formula & space group & system & theory & remark & result & expt. \\
\hline
tetragonal CoAu$_2$Ni$_3$Si$_6$ & P4mm & - & vdW-DF2 & - & DOS near E$_F$ (about ±0.4 eV) 0.416 states/eV per atom & - \\
rhombohedral SbAlF$_6$ & R$\bar{3}$ & - & DFT (r2SCAN) & - & E$_f$ -3.11 eV per atom & - \\
tetragonal Cs$_2$AgSiBr$_5$Cl & I4mm & - & DFT (PBEsol) & - & lowest zone-center optical phonon frequency (negative if imaginary) 36.76 cm⁻¹ & - \\
orthorhombic PbTi$_2$SnO$_6$ & Amm2 & -0.5% uniaxial deformation along [100] & hybrid DFT (HSE06) & - & calculated bandgap energy 2.61 eV & - \\
cubic MgFeIrSn & F$\bar{4}$3m & - & optB88-vdW & - & calculated bandgap energy 0.00 eV & - \\
monoclinic SiO$_2$ & P2$_1$/c & - & rev-vdW-DF2 & - & calculated bandgap energy 6.34 eV & SiO2 (phase not stated): band gap 9.0 eV (indirect) \\
monoclinic Ge$_3$Sn$_3$Si$_2$ & Cm & biaxial ε$_∥$ = +1%, (001) plane & hybrid DFT (HSE06) & - & calculated bandgap energy 0.65 eV & - \\
pyrochlore Bi2Sn2O7 & Fd-3m & +2% biaxial strain in the (110) plane, other dimensions held & HLE16 & - & electron effective mass m* 3.34 m_0 & - \\
orthorhombic Sr$_2$ZnPBi & Cmc2$_1$ & at 4 gigapascals & HSE12 & - & calculated bandgap energy 0.63 eV & - \\
orthorhombic Li$_2$SnO$_3$ & Cmc2$_1$ & - & hybrid DFT (HSE06) & - & calculated minimum direct energy gap 3.764 eV & - \\
tetragonal Ba$_2$IrO$_4$ & I4/mmm & biaxial ε$_∥$ = +2%, (001) plane & MN15-L & - & calculated bandgap energy 0.00 eV & Ba2IrO4 (I4/mmm): band gap 0.11 eV (film, 295 K, optical absorption edge) \\
orthorhombic Cr$_6$FeCoB$_4$ & Amm2 & - & N12 & - & DOS near E$_F$ (about ±0.4 eV) 0.813 states/eV per atom & - \\
tetragonal Mg$_4$ZrScFe$_2$Rh$_8$ & I4/mmm & - & DFT (PBEsol) & - & E$_f$ -0.51 eV per atom & - \\
rhombohedral Li$_4$CuBr$_5$ & R3m & -1% uniaxial deformation along [11$\bar{2}$0] & DFT (PBEsol) & - & cell volume per atom 23.7 Å^3/atom & - \\
monoclinic Pb$_3$MgTeSSe$_2$ & C2/m & - & DFT (r2SCAN) & - & cell volume per atom 27.9 Å^3/atom & - \\
Sr4Hf3O10 & I4/mmm & +0.5% biaxial strain in the (110) plane & DFT (PBEsol) & - & electron effective mass m* 0.49 m_0 & - \\
triclinic CH$_7$F$_5$N$_6$O$_2$S & P$\bar{1}$ & at 3 gigapascals & RS-DDH & - & calculated minimum direct energy gap 6.685 eV & - \\
HfO2 & P42/nmc & - & hybrid DFT (HSE06) & - & cell volume per atom 11.1 Å^3/atom & HfO2 (P21/c): volume 11.53 Å³/atom (diffraction) \\
cubic VSi$_4$ & Im$\bar{3}$m & - & DFT (PBEsol) & - & calculated bandgap energy 0.00 eV & - \\
rhombohedral Hf$_2$Ti$_2$NbN$_5$ & R$\bar{3}$m & - & PET-MAD-S 1.6 (machine-learned potential) & - & Hill shear modulus 131.1 GPa; isotropic Young's modulus in the Voigt–Reuss–Hill (VRH) scheme 330.9 GPa; elastic constant C$_{11}$ 386.6 GPa; elastic constant C$_{12}$ 123.6 GPa; elastic constant C$_{13}$ 174.5 GPa; elastic constant C$_{33}$ 367.8 GPa & - \\
trigonal LaHfBiO$_6$ & P312 & - & hybrid DFT (HSE06) & - & cell volume per atom 15.0 Å^3/atom & - \\
tetragonal AuPbTeF & P4/nmm & - & DFT (PBEsol) & - & D$_{calc}$ 10.63 g/cm3; mean nearest-neighbour distance 2.718 Å; a-axis length 4.149 Å; mean Au-site bond distance (CN = 8) 2.908 Å & - \\
orthorhombic La$_2$Mn$_4$RhB$_4$ & Fmmm & - & DFT (r2SCAN) & - & total magnetic moment per atom 0.66 μB per atom & - \\
tetragonal MnAgIn$_2$Te$_4$ & I$\bar{4}$2m & - & DFT (PBEsol) & - & cell volume per atom 32.9 Å^3/atom & - \\
monoclinic CuHg$_2$GaSe$_4$ & C2 & - & PET-OMat-S (machine-learned potential) & - & cell volume per atom 26.4 Å^3/atom & - \\
tetragonal CoNi$_6$Sb & P4/mmm & biaxial ε$_∥$ = +1%, (110) plane & PET-OMat-S (machine-learned potential) & - & strain energy per atom 2.099 meV per atom; average in-plane stress (σ$_{xx}$ + σ$_{yy}$)/2 (tensile > 0) 2.809 GPa & - \\
rhombohedral Mg$_4$Ge$_3$Se$_5$Te$_2$ & R3m & biaxial ε$_∥$ = -1%, (0001) plane & DFT (PBEsol) & - & electron effective mass m* 0.23 m_0 & - \\
tetragonal MgLi$_2$SiTe$_4$ & I$\bar{4}$2m & - & hybrid DFT (HSE06) & - & absorption edge at α = 10 μm⁻¹ 3.082 eV; optical reflectivity at a wavelength of 589 nm 19.25 %; index of refraction at 589 nm 2.563; extinction coefficient κ (λ = 589 nm) 0.000; index of refraction at 193 nm 2.541; extinction coefficient κ (λ = 193 nm) 2.037 & - \\
In5GaAs3Sb3 & Pmm2 & +0.75% biaxial strain in the (100) plane & DFT (PBEsol) & doubtful & extinction coefficient κ (λ = 589 nm) 1.657 & - \\
orthorhombic Zr$_2$TiPt$_4$Si$_4$ & Immm & +1.2% uniaxial deformation along [010] & DFT (r2SCAN) & - & a-axis length 4.009 Å; b 6.855 Å; c lattice constant 12.90 Å; D$_{calc}$ 10.52 g/cm3; mean nearest-neighbour distance 2.499 Å; shortest bond length from Si to its first coordination sphere 2.356 Å & - \\
MgMnCu4Zn2 & P4/mmm & +1.5% biaxial strain in the (100) plane & DFT (PBEsol) & - & total magnetic moment per atom 0.00 μB per atom & - \\
trigonal W$_2$S$_3$Se & P3m1 & - & rev-vdW-DF2 & - & cell volume per atom 18.9 Å^3/atom & - \\